Simulation summary

r²SCAN+rVV10 run on WTaSe2Te2 [P3m1], (0001) in-plane biaxial strain of -0.5% finished: lowest zone-centre optic mode frequency (negative when imaginary) = 19.35 cm⁻¹
HSE06+BSE run on NaO (sodium peroxide) [P4_2/mnm] finished: median energy of optical excitations = 7.087 eV
BLYP run on Pd2Ni [I4/mmm], +1% uniaxial strain along [001] finished: mean density of states in a window of roughly ±0.2 eV centred on E_F = 1.424 states/eV per atom, mean carrier speed at the Fermi energy = 2.919 10⁵ m/s, spin polarisation of the electronic states near the Fermi level = -68.80 %, maximum site-projected spin moment = 0.825 μB
r²SCAN run on Ga2ScLa [P4/mmm], +1% [001] uniaxial strain finished: mean density of states in a window of roughly ±0.2 eV centred on E_F = 0.557 states/eV per atom, mean carrier speed at the Fermi energy = 4.111 10⁵ m/s, elastic strain energy = 0.510 meV/atom, stress along the uniaxial loading direction (positive for tension) = 0.872 GPa
GGA-PBEsol run on Nb2TiNi [P4mm] finished: ρλ along the c-axis = 18.17 10⁻¹⁶ Ω m²
r²SCAN run on SnLi2GeS4 [I-42m] finished: calculated E_gap = 2.06 eV
GFN1-xTB (tight binding) run on Ge3Si5 [P-4m2], (110) in-plane biaxial strain of +2.4% finished: elastic strain energy = 9.346 meV/atom, direction-averaged in-plane stress σ_ip (positive for tension) = 2.634 GPa
r²SCAN+rVV10 run on Al4CuNi2Co [Pmmm] finished: formation enthalpy = -0.53 eV atom⁻¹
PET-OMAD-S (machine-learned potential) run on W4Si3Ge5 [Imm2], pressurized to 15 GPa finished: volume = 13.4 Å³/atom
HSE06 run on BiIn2PO8 [Immm] finished: direction-averaged hole mass m_h (harmonic mean) = 1.683 m_0
GGA-PBEsol run on SnHf2SiO8 [Cmmm], on the lattice of SnGe2SiO8 finished: calculated E_gap = 2.34 eV
LDA run on ZrRu2Ge [P4/mmm] finished: mean density of states in a window of roughly ±0.4 eV centred on E_F = 0.245 states/eV per atom
B3PW91 run on Mg3Hg3S4Se2 [P3m1] finished: calculated lowest direct bandgap = 1.221 eV
GGA-PBEsol run on NiAs-type barium monoxide [P6_3/mmc], -1.2% [1-100] uniaxial strain (remark: without LO-TO splitting) finished: highest-frequency Γ mode without LO–TO splitting = 428 cm⁻¹; vs measured: unstrained BaO (Fm-3m): highest zone-centre phonon = 146 cm⁻¹ (infrared TO mode)
r²SCAN-L run on Hf2GeN [P6_3/mmc], (0001) in-plane biaxial strain of +2.4% finished: mean density of states in a window of roughly ±0.2 eV centred on E_F = 0.426 states/eV per atom, direction-averaged in-plane stress σ_ip (positive for tension) = 5.026 GPa
PET-OMat-S (machine-learned potential) run on Ba2Zn2SiPb [P-6m2] finished: lowest zone-centre optic mode frequency (negative when imaginary) = 16.14 cm⁻¹
SG4 run on Ag2MgSiTe4 [I-42m], (100) in-plane biaxial strain of -1% finished: volume = 30.1 Å³/atom
r²SCAN+rVV10 run on AgBO2 (silver metaborate) [I-42d] finished: effective mass of electrons = 0.48 m_0
GGA-PBEsol run on Sr5CaAs4 [P-3m1] finished: lowest zone-centre optic mode frequency (negative when imaginary) = 50.96 cm⁻¹
optPBE-vdW run on CuScMg [I4mm] finished: mean density of states in a window of roughly ±0.2 eV centred on E_F = 0.795 states/eV per atom, mean carrier speed at the Fermi energy = 4.364 10⁵ m/s, Voigt–Reuss–Hill shear modulus = 34.06 GPa, modulus of elasticity (Hill average) = 85.65 GPa, C11 = 95.92 GPa, C12 = 35.54 GPa
r²SCAN run on CuPtZr4 [I422] finished: formation enthalpy = -0.49 eV atom⁻¹
HSE06 run on AlInBSb3 [Pmn2_1] finished: calculated lowest direct bandgap = 0.741 eV
r²SCAN run on Al4Co2Mn [R-3m] (remark: not the ground state) finished: a = 4.071 Å, unit cell dimension c = 19.38 Å, ρ = 5.030 g/cc, average distance from each atom to its closest neighbor = 2.422 Å
PET-OMAD-S (machine-learned potential) run on AgZrTa [Cmme] finished: volume = 18.6 Å³/atom
DD-RSH-CAM run on Cd3STe2 [Imm2], (001) in-plane biaxial strain of -2% finished: calculated lowest direct bandgap = 1.591 eV
HSE06 run on HfZrCGe [P-6m2] finished: calculated E_gap = 0.00 eV
PET-OMat-S (machine-learned potential) run on AlGa2P2As [I-4m2], pressurized to 1 GPa finished: volume = 21.5 Å³/atom
HSE06 run on TaNb2Ag6In3 [Cmmm] finished: volume = 18.6 Å³/atom
r²SCAN run on NiCaC [P4_2/mmc], fixed CaNiN cell (remark: without LO-TO splitting) finished: highest-frequency Γ mode without LO–TO splitting = 917 cm⁻¹
HSE06 run on AuNb7 [P4/mmm], pressurized to 8 GPa finished: calculated E_gap = 0.00 eV
r²SCAN run on Fe2Si (diiron silicide) [P-3m1] (remark: doubtful; without LO-TO splitting) finished: highest-frequency Γ mode without LO–TO splitting = 375 cm⁻¹
HSE06 run on Zn3Se2Te [Imm2] finished: calculated E_gap = 1.99 eV